Calculated properties

1. Pb2Hg3SeTe4 [#44]: r²SCAN ρ 7.219 g/cm³, average nearest-neighbor distance 2.825 Å, unit-cell edge length a 4.583 Å, unit-cell parameter b 27.40 Å, cell parameter along the c axis 5.882 Å, average Pb-site bond length (4 nearest neighbors) 3.195 Å
2. Pb2SnTiO6 [#99], -4.5% biaxial strain in the (001) plane, other dimensions held: PET-OMat-S (machine-learned potential) strain energy 61.54 meV per atom, avg. in-plane stress (+ = tension) -17.78 GPa
3. Ti3Si3N8 [#6]: PBE atomic volume 12 Å^3/atom
4. Zn6SSe3Te2 [#156]: PBE incompressibility 52 GPa
5. cubic perovskite CsCaBr3 [Pm-3m]: HSE06 calculated band gap 5.5 eV
6. MoSSe [#187], +0.8% biaxial strain in the (0001) plane: HSE06 calculated band gap 0.9 eV; vs expt.: MoSSe (P3m1): optical gap 1.78 eV (film, 1 layer, 0 K, photoluminescence of the neutral exciton)
7. Ti2CS2 [I4/mmm]: rev-vdW-DF2 N(E) within ~0.2 eV of E_F 0.343 states/eV per atom
8. AuCu2Sn [#187]: PBEsol formation energy per atom 0.1 eV per atom
9. Pb3Zr2SnO9 [#123], at 4 GPa: PBE hole effective mass (harmonic mean over directions) 1.724 mₑ
10. TlNbGe2 [P63mc]: r²SCAN (remark: doubtful: it includes the strain energy of another functional's geometry) formation energy per atom 0.3 eV per atom
11. PbSiAs2 [#160]: vdW-DF-C09 atomic volume 29 Å^3/atom
12. ordered PtGe0.5Si0.5 [#26]: PET-OMat-S (machine-learned potential) formation energy per atom -0.5 eV per atom